Computed values

formula  symmetry  system  experiment  functional  result
rhombohedral Zr2NO  R-3m  -  -  SevenNet-0 (machine-learned potential)  lowest optical phonon at the zone centre (negative if imaginary) 128.1 cm⁻¹
orthorhombic hafnium nickel germanide HfNiGe2  Pmn2_1  -  -  DFT-PBEsol  density of states within about 0.2 eV of the Fermi level 0.383 states/eV per atom
Hf2MoN3  P-3m1  -  -  DFT-PBEsol  density of states within about 0.2 eV of the Fermi level 0.458 states/eV per atom
rhombohedral intermetallic Nb7Pt6  R-3m  -  -  SevenNet-0 (machine-learned potential)  volume 17.2 Å³ per atom
trigonal ordered Cd0.25Zn0.75S  P3m1  +2.4% strain applied along the [0001] axis  Cd0.25Zn0.75S (alloy, P63mc): band gap 3.2 eV (film, optical absorption)  PBEsol0  computed smallest direct gap 3.019 eV
orthorhombic ordered Ta0.5Nb0.5N  Pmma  +0.5% strain applied along the [010] axis  -  DFT (r2SCAN)  lattice constant a 5.603 Å; lattice constant b 2.976 Å; lattice constant c 5.121 Å; density 11.74 g/cm³; mean distance to the nearest neighbour 2.208 Å; shortest distance from Ta to its first shell of neighbours 2.203 Å
monoclinic GeSi2N4  Cc  +1% equibiaxial strain in (010)  -  GFN1-xTB (tight binding)  volume 11.0 Å³ per atom
spinel ZnCo2S4  -  -  -  DFT-PBEsol  lattice constant a 9.483 Å; density 4.852 g/cm³; mean distance to the nearest neighbour 2.242 Å; shortest distance from S to its first shell of neighbours 2.230 Å; longest distance from S to its first shell of neighbours 2.314 Å